compound & space group & case & observed & theory & remark & result \\
\hline
rhombohedral SnGe$_{4}$Te$_{4}$Se & R3m, No. 160 & - & - & phonons at Γ and the response to a field (r2SCAN+rVV10) & - & static permittivity, as AMSET was given it 84.1; polar phonon's effective energy 19 meV \\
monoclinic TiGe$_{2}$O$_{6}$ & C2/c, No. 15 & - & - & Boltzmann equation in r2SCAN & - & share of the lattice thermal conductivity that is tunnelling between modes at 300 K by the Boltzmann equation in r2SCAN 13.80 %; ratio of the best direction's lattice thermal conductivity to the worst's at 300 K by the Boltzmann equation in r2SCAN 1.95; lattice thermal conductivity in its worst direction at 300 K by the Boltzmann equation in r2SCAN 2.50 W/(m K); mean width of the phonons, as a share of their frequency, at 300 K by the Boltzmann equation in r2SCAN 2.83 %; mean lattice thermal conductivity at 300 K by the Boltzmann equation in r2SCAN 3.35 W/(m K); mean lattice thermal conductivity in r2SCAN at 300 K in grains of 20 nm 2.23 W/(m K) \\
rhombohedral AlSiS & R-3m, No. 166 & - & - & fully quasi-harmonic phonons in HSE06+D3 (with r2SCAN's k-mesh correction) & - & mean linear thermal expansion at 300 K in the full quasi-harmonic approximation by HSE06 4.6 10⁻⁶/K \\
Sr2InAl3 & Cm & - & - & phonons alone in r2SCAN, at 300 K & - & mean free path of electrons at 300 K in r2SCAN, with any correction for spin-orbit coupling 16.9 nm; phonon-limited resistivity at 300 K in r2SCAN, with any correction for spin-orbit coupling 33.03 μΩ cm \\
tetragonal MnMo$_{2}$B$_{2}$ & P4/mbm, No. 127 & - & - & phonons alone in PBEsol, with the spins held in order, at 300 K & - & phonon-limited mean free path of electrons at 300 K 5.4 nm; phonon-limited resistivity at 300 K 38.89 μΩ cm \\
orthorhombic Cd$_{2}$RhSr & Cmcm, No. 63 & - & - & r2SCAN & - & density 7.27 g/cm³; energy above competing phases 23 meV/atom; cohesive energy 2.70 eV/atom; states at Fermi level 0.47 per eV per atom \\
ZnAlSbTe & Pca21 & - & - & PBEsol & - & volume 29 Å³ per atom \\
cubic Ir$_{3}$WTi$_{4}$(111) surface & Im-3m, No. 229 & - & - & PBEsol & - & surface energy 2.8 J/m² \\
monoclinic Sc$_{4}$Te$_{5}$S & C2/m, No. 12 & - & - & r2SCAN+rVV10 & - & bulk modulus 43 GPa \\
rhombohedral indium gallium zinc oxide & R3m, No. 160 & - & - & r2SCAN & - & volume 12 Å³ per atom \\
rhombohedral GaPd$_{4}$Mn$_{2}$Sb & R-3m, No. 166 & - & - & r2SCAN & - & volume 16 Å³ per atom \\
monoclinic AlIn$_{3}$N$_{4}$ & Cm, No. 8 & - & - & r2SCAN+rVV10 & - & density 6.31 g/cm³; energy above competing phases 66 meV/atom; cohesive energy 4.32 eV/atom \\
chalcopyrite copper gallium telluride & - & temperature: 300 & thermal conductivity = 5.5 W/(m K) (polycrystal, 97% dense, 300 K, absolute steady-state method) & r2SCAN & - & lattice thermal conductivity in its best direction at 300 K by the Boltzmann equation in r2SCAN 11.77 W/(m K); mean lattice thermal conductivity with one isotope of each element at 300 K by the Boltzmann equation in r2SCAN 12.02 W/(m K); share of the heat-carrying phonons' scattering that is by four-phonon collisions at 300 K by the Boltzmann equation in r2SCAN 15.0 %; free path beyond which half of the heat is carried at 300 K by the Boltzmann equation in r2SCAN 174.5 nm; lattice thermal conductivity along a at 300 K by the Boltzmann equation in r2SCAN 11.77 W/(m K); lattice thermal conductivity along b at 300 K by the Boltzmann equation in r2SCAN 11.77 W/(m K) \\
hexagonal dysprosium(0001) surface & P6$_{3}$/mmc, No. 194 & - & Dy (A3 (hcp), P63/mmc): work function = 3.09 eV (thermionic) & r2SCAN+rVV10 & - & work function 3.5 eV \\
monoclinic InCu$_{2}$S$_{3}$ & Cc, No. 9 & - & - & r2SCAN & - & volume 20 Å³ per atom \\
tetragonal In$_{4}$CdSb$_{4}$S(120) surface & I-4, No. 82 & - & - & r2SCAN+rVV10 & - & surface energy 0.5 J/m² \\
orthorhombic InZnAsTe & Pmn2$_{1}$, No. 31 & temperature: 300 & - & HSE06 & - & lattice thermal conductivity along c at 300 K by the Boltzmann equation in HSE06 10.88 W/(m K) \\
orthorhombic ZnMgS$_{2}$ & Pna2$_{1}$, No. 33 & - & - & r2SCAN+rVV10 & - & density 3.06 g/cm³; energy above competing phases 37 meV/atom; cohesive energy 3.70 eV/atom \\
trirutile-type magnesium tantalate & - & - & - & Boltzmann equation in the hybrid HSE06 & - & share of the lattice thermal conductivity that is tunnelling between modes at 300 K by the Boltzmann equation in HSE06 8.35 %; ratio of the best direction's lattice thermal conductivity to the worst's at 300 K by the Boltzmann equation in HSE06 1.11; lattice thermal conductivity in HSE06 at 300 K in the worst direction 6.19 W/(m K); mean width of the phonons, as a share of their frequency, at 300 K by the Boltzmann equation in HSE06 3.05 %; mean lattice thermal conductivity at 300 K by the Boltzmann equation in HSE06 6.64 W/(m K) \\
monoclinic Zn$_{4}$P$_{6}$S$_{18}$ & C2/m, No. 12 & temperature: 900, bands: hse06, doping: 19 & - & Boltzmann transport at a constant relaxation time (r2SCAN's bands fitted to HSE06's, with spin-orbit coupling) & - & Seebeck coefficient with 10¹⁹ electrons per cm³ at 900 K from the bands alone -486 μV/K; conductivity mass with 10¹⁹ electrons per cm³ at 900 K 4.57 mₑ; complexity factor with 10¹⁹ electrons per cm³ at 900 K 0.2; peak power factor with electrons at 900 K for 10 fs 5.9 μW/(cm K²); peak power factor with electrons at 900 K for 10 fs along the best axis 11.2 μW/(cm K²); ratio of the best axis's peak power factor with electrons at 900 K to the worst axis's at that doping 8.9 \\
monoclinic MnCd$_{2}$S$_{3}$ & Cm, No. 8 & - & - & r2SCAN & - & shear modulus 17 GPa; Young's modulus 47 GPa \\
orthorhombic Ga$_{2}$Pr$_{2}$Ge & Immm, No. 71 & - & - & r2SCAN, with independent particles & - & film's extinction coefficient k at 365 nm 3.02; film's refractive index n at 365 nm 2.38 \\
tetragonal Al$_{2}$ZnGeN$_{4}$ & I-42m, No. 121 & - & - & phonons at Γ and the response to a field (r2SCAN+rVV10) & - & static permittivity, as AMSET was given it 8.8; polar phonon's effective energy 97 meV \\
monoclinic Ti$_{2}$Ga$_{2}$O$_{7}$ & C2/m, No. 12 & - & - & HSE06 & - & highest vibration at Γ, without the longitudinal shift, in HSE06 946 cm⁻¹ \\
rhombohedral ZnHoAsO & R-3m, No. 166 & - & - & r2SCAN+rVV10, harmonic & - & lowest optical phonon at Γ (negative if imaginary) by r2SCAN 67 cm⁻¹; highest phonon at Γ without the LO shift by r2SCAN 481 cm⁻¹; lowest phonon among the waves that double the cell (negative if imaginary) by r2SCAN 32 cm⁻¹; most imaginary phonon (negative, or 0 if there is none) by r2SCAN 0 cm⁻¹; top of the phonon spectrum by r2SCAN 583 cm⁻¹; mean phonon frequency by r2SCAN 210 cm⁻¹ \\
orthorhombic Nb$_{2}$CaO$_{4}$ & Pbcn, No. 60 & - & - & r2SCAN & - & shear modulus 74 GPa; Young's modulus 192 GPa \\
tetragonal Pd$_{2}$LaO$_{4}$ & I4$_{1}$/a, No. 88 & - & - & r2SCAN & the magnetic order is undecided & net moment 0.1 μB per atom \\
monoclinic HgAg$_{2}$SiTe$_{2}$Se$_{2}$ & C2, No. 5 & - & - & HSEsol & - & net moment 0.0 μB per atom \\
tetragonal AlGa$_{4}$Co & I4/mcm, No. 140 & - & - & r2SCAN & - & shear modulus 42 GPa; Young's modulus 110 GPa \\
ErCrO4 & I41/a & - & - & r2SCAN+U & 4f moments left out; the magnetic order is undecided & net moment 0.0 μB per atom \\
tetragonal Co$_{2}$YGe$_{2}$ & I4/mmm, No. 139 & - & - & r2SCAN+rVV10 & - & share of sunlight that a flat surface absorbs 48 %; transmittance of daylight through a film 10 nm thick 36 %; plasmonic quality −ε1/ε2 at 633 nm 0.00; reflectance at 633 nm 44 %; mean ε2 of the transitions between bands from 800 to 2500 nm 24.4; mean absorption of a small sphere in water from 700 to 1350 nm 8.5 μm² per μm³ \\
orthorhombic Y$_{4}$BTe$_{3}$ & Cmmm, No. 65 & - & - & r2SCAN & - & volume 27 Å³ per atom \\